Calculated properties

We ran r2SCAN+rVV10 on Pu₃Cl₇F [Cm, No. 8] and found that its volume is 29.2 Å³ per atom.

We ran r²SCAN on SrIrGa intermetallic [P4/nmm, No. 129] and found that its volume is 23.8 Å³ per atom.

In experiments on CeNbO4 (C2/c), the volume is 13.52 Å³/atom (diffraction). When cerium niobate (CeNbO₄) [I4₁/a, No. 88] is calculated with r2SCAN+U, the volume is 13.8 Å³ per atom.

We ran r²SCAN on FrAm₂Ta₃O₁₀ (francium americium tantalum oxide) [P4/mmm, No. 123] and found that its volume is 15.2 Å³ per atom.

When CaGaTeO₆ [P-31c, No. 163] is calculated with r²SCAN, the volume is 12.7 Å³ per atom.

We ran r²SCAN on HfPd₆Cu intermetallic [P4/mmm, No. 123] and found that its volume is 15.0 Å³ per atom.

In the lab, NiNb2O6 (Pbcn) shows a volume of 11.16 Å³/atom (diffraction). We ran r2SCAN+U on nickel niobate (NiNb₂O₆) [P1, No. 1] and found that its volume is 11.4 Å³ per atom.

We ran r²SCAN on V6PtGe [Pm-3] and found that its volume is 13.6 Å³ per atom.

We ran r2SCAN+rVV10 on Cs₃H₂I [P-3m1, No. 164] and found that its volume is 38.7 Å³ per atom.

When Sr₃PtIn intermetallic [C2/m, No. 12] is calculated with r²SCAN, the volume is 35.5 Å³ per atom.

When Sr2GaSnBi [Pmmn] is calculated with r2SCAN+rVV10, the volume is 32.9 Å³ per atom.

We ran r²SCAN on CrNi₆Ga intermetallic [P4/mmm, No. 123] and found that its volume is 11.0 Å³ per atom.

We ran r²SCAN on Mn₂₃B₃C₃ [R3m, No. 160] and found that its volume is 10.8 Å³ per atom.

We ran r²SCAN on SrYNi2In4 [Amm2] and found that its volume is 21.8 Å³ per atom.

We ran r2SCAN+U on CoGeIrO₆ [P-31c, No. 163] and found that its volume is 10.4 Å³ per atom.

Measurements on ZrF4·3H2O (P-1) find a volume of 9.37 Å³/atom (diffraction). We ran r2SCAN+rVV10 on ZrF₄·3H₂O [P-1, No. 2] and found that its volume is 8.9 Å³ per atom.

We ran r2SCAN+rVV10 on InGa4I5 [Immm] and found that its volume is 35.5 Å³ per atom.

When Sn₂Si₂O₇ [P-1, No. 2] is calculated with r²SCAN, the volume is 12.6 Å³ per atom.

When YSc3 [P-6m2] is calculated with r²SCAN, the volume is 27.1 Å³ per atom.

When CaAuGa₂ intermetallic [Cmcm, No. 63] is calculated with r²SCAN, the volume is 19.5 Å³ per atom.

We ran r2SCAN+U on MnIn2O5 [Pnma] and found that its volume is 11.4 Å³ per atom.

In experiments on C5H7N3O4 (P-1), the volume is 9.92 Å³/atom (173 K, diffraction). We ran r2SCAN+rVV10 on C₅H₇N₃O₄ [P-1, No. 2] and found that its volume is 9.2 Å³ per atom.

When Ba2LaRh9 [R-3m] is calculated with r²SCAN, the volume is 18.9 Å³ per atom.

We ran r²SCAN on L21 Co₂CrGe and found that its volume is 11.5 Å³ per atom.

When K₂AgCu₂Cl₆ (potassium silver copper chloride) [C2/m, No. 12] is calculated with r2SCAN+U+rVV10, the volume is 24.8 Å³ per atom.

We ran r²SCAN on LiMg₂AlS₄ (lithium magnesium aluminum sulfide) [Pmn2₁, No. 31] and found that its volume is 21.3 Å³ per atom.

We ran r²SCAN on LaCuGa₂Si (lanthanum copper gallium silicide) [Imm2, No. 44] and found that its volume is 18.5 Å³ per atom.

We ran r²SCAN on CsPbBO₃ [P2₁3, No. 198] and found that its volume is 21.5 Å³ per atom.

When LaHICl [P6₃mc, No. 186] is calculated with r2SCAN+rVV10, the volume is 26.2 Å³ per atom.

When Au₅Bi₄ intermetallic [I4/mmm, No. 139] is calculated with r²SCAN, the volume is 23.6 Å³ per atom.

We ran r²SCAN on Mo4MnSi3 [I4/mcm] and found that its volume is 13.8 Å³ per atom.

When ordered CaNi₂Ge₁.₅Si₀.₅ [P-4m2, No. 115] is calculated with r²SCAN, the volume is 15.8 Å³ per atom.